Calculations on C6H4Br2O2S in Pc, #7 with rVV10 (remark: without LO-TO splitting) yield a top optical phonon of 3061 cm⁻¹.
With r2SCAN, we obtain for Y3PdNiCuIn3 in P-6, #174 a density of states within about 0.2 eV of the Fermi level of 0.681 states/eV per atom.
With r2SCAN, we obtain for Ga4TiO8 in C2/m, #12 a median energy of the optical transitions of 8.466 eV.
With HSE06, we obtain for Mn3Al2B2 in Cmmm (spins alternating (100) planes) a net moment of 0.0 μB per atom.
Calculations on V2MoS6 in P-1, #2 (at the lattice parameters of V2MoSe6) with r2SCAN+rVV10 yield a mean distance to the nearest neighbour of 2.307 Å and a mean distance from the S site to its 3 nearest neighbours of 2.406 Å.
Calculations on Ag2FeGeSe4 in Pmn21, #31 with HISS (remark: not the ground state) yield a volume of 25 Å³ per atom.
With LDA, we obtain for TaFePt2 in I4/mmm (spins 120° spiral) a net moment of 0.0 μB per atom.
Calculations on WB2 in R-3m with PET-OMat-S (machine-learned potential) yield a volume of 9 Å³ per atom. In the lab, WB2 (P6/mmm) shows a volume of 8.03 Å³/atom (diffraction).
Calculations on Ba5As3 in P63/mcm, #193 with r2SCAN yield a volume of 38 Å³ per atom.
With HSE06, we obtain for GaAlSTeSe in P1 a computed band gap of 2.8 eV.
Calculations on InGa2B2Bi5 in R3m, #160 with r2SCAN yield a lattice constant a of 4.280 Å, a lattice constant c of 54.23 Å, a density of 7.648 g/cm³, a mean distance to the nearest neighbour of 2.554 Å, a shortest distance from In to its first shell of neighbours of 2.845 Å and a longest distance from In to its first shell of neighbours of 2.919 Å.
Calculations on Sr4PBiSe in I4mm, #107 with MACE-MPA-0+D3(BJ) (machine-learned potential) yield a volume of 36 Å³ per atom.
With HSE06, we obtain for Na3InCl6 in R3, #146 a lattice constant a of 6.917 Å, a lattice constant c of 18.48 Å, a density of 2.580 g/cm³, a mean distance to the nearest neighbour of 2.606 Å, a shortest distance from In to its first shell of neighbours of 2.523 Å and a longest distance from In to its first shell of neighbours of 2.551 Å.
With HSE06, we obtain for HfW2VO8 in C222 (on the lattice of HfTi2VO8) a computed band gap of 0.0 eV.
With PET-MAD-S 1.6 (machine-learned potential), we obtain for CuAl2PSe2 in I-4m2 a volume of 21 Å³ per atom.
With r2SCAN, we obtain for enargite-type copper selenophosphate (uniaxially strained by +2% along [100]) a longest distance from P to its first shell of neighbours of 2.289 Å and a mean transverse strain of -0.572 %.
With HSE06, we obtain for CaBiPO6 in P312 an energy of formation of -1.8 eV per atom.
With PBEsol, we obtain for Hg5SnSe4Te2 in Pm, #6 (at the lattice parameters of Pb5SnSe4Te2) a mean distance to the nearest neighbour of 2.787 Å and a mean distance from the Hg site to its 6 nearest neighbours of 3.084 Å.
Calculations on C6H4BCl3N2Se in C2/m (at 3 GPa) with rVV10 (remark: without LO-TO splitting) yield a top optical phonon of 3190 cm⁻¹.
Calculations on In3GaTeSe3 in Cm, #8 with HSE06+D3(BJ) yield a computed band gap of 0.6 eV.
With MS2, we obtain for SrMoPO2 in P4/mmm, #123 (external pressure of 4 GPa) a volume of 15 Å³ per atom.
With RPA@r2SCAN, we obtain for HfV3CN2 in Imm2 an energy of formation of -0.9 eV per atom.
Calculations on AuInGeSe2S2 in C2, #5 (uniaxially strained by +0.8% along [100]) with HSE06 yield a mean electron mass of 0.17 electron masses.
Calculations on Rh4AuMg3 in I41/amd, #141 (external pressure of 2.5 GPa) with r2SCAN yield a lattice constant a of 6.197 Å, a lattice constant c of 12.23 Å, a density of 9.635 g/cm³, a mean distance to the nearest neighbour of 2.647 Å, a shortest distance from Au to its first shell of neighbours of 2.720 Å and a longest distance from Au to its first shell of neighbours of 3.100 Å.
Calculations on Zr3NbC2N2 in R-3m, #166 with r2SCAN yield a lattice constant a of 3.248 Å, a lattice constant c of 31.80 Å, a density of 7.179 g/cm³ and a mean distance to the nearest neighbour of 2.280 Å.
Calculations on Nb2CrMn3Ni6 in C2/m, #12 with PET-OMat-S (machine-learned potential) yield a bulk modulus of 151 GPa.
With MVS, we obtain for Pb2CdBeTe4 in P3m1, #156 a hole mass (harmonic mean over directions) of 0.630 m_e.
Calculations on Ir3Co in I4/mmm, #139 with PBEsol yield a computed band gap of 0.0 eV.
With vdW-DF3-opt2, we obtain for Hf5Sb4 in P63/mcm, #193 a volume of 22 Å³ per atom.
With r2SCAN+rVV10, we obtain for BaAuCu2 in R-3m an energy of formation of -0.2 eV per atom.
With RPA@r2SCAN, we obtain for Nb5Mn in Cmmm an energy of formation of 0.0 eV per atom.
With SevenNet-l3i5 (machine-learned potential), we obtain for Ba2NbSnO6 in P4/mmm an energy of formation of -2.5 eV per atom.